Computed values

YGa2AlP4 (space group Pm) was studied in MACE-MPA-0 (machine-learned potential) (remark: without LO-TO splitting), where its highest Γ-point phonon frequency equals 409 cm^-1.
hexagonal diamond Sn (space group P6_3/mmc, hexagonal) was studied in r²SCAN+rVV10, where its volume per atom equals 34.8 Å³/atom. In experiments on Sn (I41/amd), the volume is 27.05 Å³/atom (diffraction).
Within PBE+U, Eu3Pd4Cd8 (space group Fm-3m, cubic) is found to have a calculated gap between occupied and unoccupied bands at the sampled k-points (may overestimate the band gap, reported as 0 below 0.1 eV) of 0.00 eV.
An ultrathin sheet of MoW3Se6Te2 (uniaxial strain ε_yy = +1%, y in-plane and ⊥ shortest lattice vector) was studied in DFT (PBE) (remark: doubtful), where its CBM depth below vacuum equals 3.41 eV.
Nb2CN (space group Cmmm, orthorhombic) (Cmmm configuration) was studied in r2SCAN meta-GGA, where its density of states N(E) averaged over approximately E_F ± 0.4 eV equals 0.382 states/eV per atom.
Within DFT (PBE), Mn2ZnTe3 (space group P-3m1, trigonal) (uniaxially strained by -1.5% along [0001]) is found to have a density of states N(E) averaged over approximately E_F ± 0.2 eV of 0.458 states/eV per atom, a spin polarization around the Fermi energy of 8.83 % and a max. atomic spin moment m_s of 4.165 μB.
CuAlO2 (space group R3m, rhombohedral) (P = 1.5 GPa) was studied in DFT (PBE), where its calculated energy gap equals 0.00 eV.
Within DFT (PBE), Li16Nb2N8O (space group R-3, rhombohedral) is found to have a calculated minimum direct band gap of 3.539 eV.
Within GFN1-xTB (tight binding), hexagonal BN (P = 4 GPa) is found to have a volume per atom of 7.9 Å³/atom. Measurements on BN (P63/mmc) at ambient pressure find a volume of 9.04 Å³/atom (diffraction).
Li6SiWO8 (space group P-42m, tetragonal) was studied in DFT (PBE), where its density equals 2.072 g cm⁻³, its mean nearest-neighbour (NN) spacing equals 1.840 Å, its cell parameter a equals 5.254 Å, its c lattice constant equals 11.08 Å and its O-site bond distance averaged over the first neighbor shell equals 1.926 Å.
AlB5P6 (space group Pm, monoclinic) was studied in HSEsol, where its calculated energy gap equals 1.11 eV.
SnGeSb4Te8 (space group Cm, monoclinic) (-1.5% biaxial strain in (100), no Poisson relaxation) was studied in PET-OMAD-S+D3(BJ) (machine-learned potential), where its energy difference ΔE with respect to the unstrained lattice equals 4.158 meV/atom and its average in-plane stress (tensile positive) equals -1.596 GPa.